At the AM05 level, AlB2-type scandium diboride shows a volume of 10 Å3/atom. In experiments on ScB2 (P6/mmm), the volume is 10.08 Å³/atom (diffraction).
At the HISS level, SnGe3Se2Te2 (Cm, No. 8) (remark: doubtful: it relaxed to a cell whose proportions differ from the given one's by over 8%) shows a volume of 27 Å3/atom.